When tetragonal Li2RbCsS2 (P4mm) is calculated with AFQMC, the cohesive energy is 3.225 eV per atom.

When orthorhombic ZnRhMg (Amm2) (+2% (100) biaxial strain) is calculated with r2SCAN, the maximum first-shell bond length around zinc is 3.156 Å and the strain component in the direction normal to (100) is -1.413 %.

We ran vdW-DF-cx on ZnZr (P4/nmm) and found that its electronic density of states near the Fermi level (within about 0.2 eV) is 0.720 states/eV per atom and its average Fermi velocity is 3.686 10⁵ m/s.

When TiPd5 (Cmmm) is calculated with HSE06 (remark: without LO-TO splitting), the ω_max(Γ) is 221 1/cm.

When D019 Co3W (P6_3/mmc) is calculated with r2SCAN, the minimum optical phonon frequency ω_min at the Γ point (imaginary modes negative) is 98.31 1/cm.

We ran BEEF-vdW on NiAs-type CuSn (P6_3/mmc) and found that its cell volume per atom is 20 Å3/atom. In experiments on it, the volume is 19.33 Å³/atom (diffraction).

We ran HSE06 on monoclinic GaBaH5 (P2_1) and found that its calculated minimum direct band gap is 4.468 eV.

We ran r2SCAN on rhombohedral Ta2Sr3O8 (R-3m) and found that its E_f is -3.2 eV per atom.

We ran r2SCAN on tetragonal AlNiRuNb (I-4m2) (remark: without LO-TO splitting) and found that its ω_max(Γ) is 339 1/cm.

We ran r2SCAN on tetragonal CdCs2O2 (I4/mmm) and found that its CBM effective mass is 0.67 m_0.

We ran PET-MAD-S 1.6 (machine-learned potential) on scheelite strontium tungsten oxide (I4_1/a) and found that its cell volume per atom is 15 Å3/atom.

We ran GW (G₀W₀@PBE) on monoclinic Ga2Na2O2SSe (Pm) (+2% (001) biaxial strain) and found that its calculated band-gap energy is 4.0 eV.